Computed values

Ge₃Si (Pmma, orthorhombic), -3% biaxial strain in the (010) plane by rVV10 (remark: without LO-TO splitting) -> top zone-centre optical mode 392 cm⁻¹
Zr₃S₅Se (Cm, monoclinic) by DFT-r2SCAN -> calculated minimum direct band gap 1.128 eV
Ga₄BAs₅ (R3m, rhombohedral), +0.5% uniaxial strain along [11-20] by MACE-MPA-0 (machine-learned potential) -> lowest zone-center optical phonon frequency (negative if imaginary) 43.91 cm⁻¹
FrCsAg₂Te₂ (P3̄m1, trigonal) by DFT-PBEsol -> compression modulus 27 GPa
NbCo₄Al₅ (P4/mmm, tetragonal) by DFT-HSE06 -> calculated band gap 0.00 eV
SiGe₅P₈ (Cc, monoclinic) by DFT-PBEsol -> highest zone-center phonon frequency of the computed cell 494.1 cm⁻¹, ΔH_mix relative to Si₃P₄ (P31c) and Ge₃P₄ (P31c) 1.773 meV atom⁻¹
BaPtAu₄ (Cmmm, orthorhombic), at 4 GPa by SCAN+rVV10 -> N(E) within ~0.2 eV of EF 0.263 states/eV per atom
As₄S₅ (P2₁/m, monoclinic) by MACE-MPA-0+D3(BJ) (machine-learned potential) -> formation enthalpy -0.19 eV per atom
Ta₂O₅ (Pmmn, orthorhombic), -3% uniaxial strain along [010] by PET-OMAD-S (machine-learned potential) (remark: doubtful) -> strain energy per atom 9.486 meV atom⁻¹, applied uniaxial stress (σ > 0 for tension) -7.087 GPa
MgTi2C (R3m) by DFT-r2SCAN -> ab-plane electron-phonon resistivity at 300 K 17.70 μΩ·cm, phonon-limited electrical resistivity ρc at 300 K 50.60 μΩ·cm, EPC constant λ 0.263, electron mean free path at 300 K 7.210 nm
Pt₆AuAs (Fm3̄m, cubic) by DFT-r2SCAN -> D_calc 19.06 g/cm^3, average distance from each atom to its closest neighbor 2.811 Å, cell length a 7.951 Å, average distance from the As site to its 12 nearest neighbors 2.811 Å
Ga₂SeS (P3m1, trigonal), +0.5% uniaxial strain along [1-100] by r²SCAN+D3(BJ) (remark: without LO-TO splitting) -> top zone-centre optical mode 342 cm⁻¹; vs lab value: unstrained GaSe0.5S0.5 (alloy, layered hexagonal, P63/mmc): highest zone-centre phonon 340 cm⁻¹ (Raman spectroscopy)
Mg₄Zn₃O₇ (I4/mmm, tetragonal) by DFT (LDA) -> conduction-band effective mass 0.34 m0
Na₈Se₃S (Pm3̄m, cubic) by DFT (LDA) (remark: doubtful: it includes the strain energy of another functional's geometry) -> ΔH_mix relative to Na₂S (Fm3̄m) and Na₂Se (Fm3̄m) 2.908 meV atom⁻¹
MgHgS₂ (R3m, rhombohedral), at 3 GPa by DFT-r2SCAN -> cell length a 4.047 Å, unit-cell parameter c 19.62 Å, D_calc 5.171 g/cm^3, average distance from each atom to its closest neighbor 2.442 Å, smallest first-neighbour distance of mercury 2.520 Å, longest Hg bond length in the first coordination shell 2.525 Å
ZnGeN2 (I-42d) by PET-MAD-S 1.6 (machine-learned potential) (remark: without LO-TO splitting) -> top zone-centre optical mode 756 cm⁻¹; vs lab value: ZnGeN2 (Pna21): highest zone-centre phonon 785.9 cm⁻¹ (single crystal, polarized micro-Raman)
Cd₂Hg₂SSe₃ (P3m1, trigonal) by Stillinger-Weber (force field) -> mean atomic volume 27.2 Å³/atom
Ag₂PbSiS₂Se₂ (C2, monoclinic) by DFT-r2SCAN -> conduction-band effective mass 0.54 m0
Sn₆Si₃Ge (R3m, rhombohedral) by DFT-HSE06 -> calculated minimum direct band gap 0.162 eV
Pd₆GeSi₂ (P6̄2m, hexagonal) by SevenNet-0 (machine-learned potential) (remark: doubtful: it relaxed to a cell whose proportions differ from the given one's by over 8%) -> formation enthalpy -0.62 eV per atom
AlB₄N₃P₂ (R3m, rhombohedral), -1% biaxial strain in the (0001) plane by PET-OMAD-S (machine-learned potential) -> strain energy per atom 2.842 meV atom⁻¹, mean biaxial stress (tension positive) -5.074 GPa
HfZrPt₄Ni₂ (I4/mmm, tetragonal) by PET-OMat-S (machine-learned potential) -> compression modulus 214 GPa
MgCd3Se3S (R3m) by DFT (LDA) -> mean atomic volume 25.8 Å³/atom
ZrSe₂I₂ (C2/m, monoclinic) by DFT (LDA) (remark: without LO-TO splitting) -> top zone-centre optical mode 313 cm⁻¹